Computed values

1. titanium(IV) oxide (TiO2) [Ibam]: DFT (PBEsol) (remark: doubtful) volume 19.5 Å³/atom; vs lab value: TiO2 (P42/mnm): volume 10.41 Å³/atom (diffraction)
2. MgSrTe2 [R-3m]: WC hole mass (harmonic mean over directions) 0.294 m_e
3. CuTe2Ti6 [P-62m]: HSE06 hybrid DFT theoretical band gap 0.00 eV
4. Cs3RbTl2In2Te4 [Pm]: DFT (PBEsol) mean electronic relative permittivity 7.442, long-wavelength refractive index (mean over directions) 2.728